DFT results

- Pt-Cu-Al compound PtCu3Al4 (P4/mmm, No. 123): GGA-PBEsol density of states within about 0.2 eV of the Fermi level 0.263 states/eV per atom
- magnesium silver boride (Mg2Ag6B) (Fm-3m, No. 225): HSE formation energy 0.13 eV per atom
- BaSbO3 (R-3, No. 148), -2.25% equibiaxial strain in (11-20), other strain components zero: HSE calculated smallest direct gap 2.817 eV, energy relative to the unstrained cell 15.38 meV/atom, mean in-plane stress, positive in tension -7.643 GPa; vs measured: unstrained BaSbO3 (breathing-distorted cubic perovskite, Fm-3m): smallest direct gap = 2.54 eV (powder, 300 K, diffuse reflectance spectroscopy)
- Si2ZrTiO8 (Imm2, No. 44): GGA-PBEsol calculated band gap 1.86 eV
- InGaPSb (Pmm2, No. 25): r²SCAN formation energy -0.25 eV per atom
- Ti-Ru-Ag compound Ti4Ru3Ag (Pmmm, No. 47), using the Ti4Ru3Cu cell parameters: optB88-vdW density of states within about 0.2 eV of the Fermi level 0.645 states/eV per atom
- aluminium antimonide, +2.4% (110) biaxial strain: HSE calculated smallest direct gap 1.695 eV; vs measured: unstrained AlSb (zincblende, F-43m): smallest direct gap = 2.22 eV
- KBC (P63/mmc): AM05 volume 11.6 Å³ per atom
- Lu10PN (P2/m, No. 10): r²SCAN bulk modulus 54 GPa
- GeSi7 (Pmm2, No. 25), +1% strain applied along the [001] axis: M06-2X calculated smallest direct gap 3.251 eV
- Ni3AgAu2In6 (R-3), +4.5% biaxial strain in the (0001) plane: HSE calculated band gap 0.00 eV
- VRuTaO6 (P42nm): GGA-PBEsol largest spin moment on one atom 0.154 μB
- Cu-In-Sn compound Cu6InSn (P-6m2, No. 187), using the Ni6InSn cell parameters: GGA-PBEsol density of states within about 0.2 eV of the Fermi level 0.282 states/eV per atom
- BaAu2SiTe3Se (Cm): HSE volume 30.6 Å³ per atom
- sodium mercury sulfide (Na2HgS2) (I4/mmm, No. 139): PET-OMat-S (machine-learned potential) volume 26.7 Å³ per atom
- LiZrIrSi (F-43m): PET-OMat-S (machine-learned potential) shear modulus (Hill average) 74.65 GPa, Young's modulus (Hill average) 193.6 GPa, elastic constant C11 231.9 GPa, elastic constant C12 122.5 GPa, elastic constant C44 91.96 GPa, Poisson's ratio (Hill average) 0.297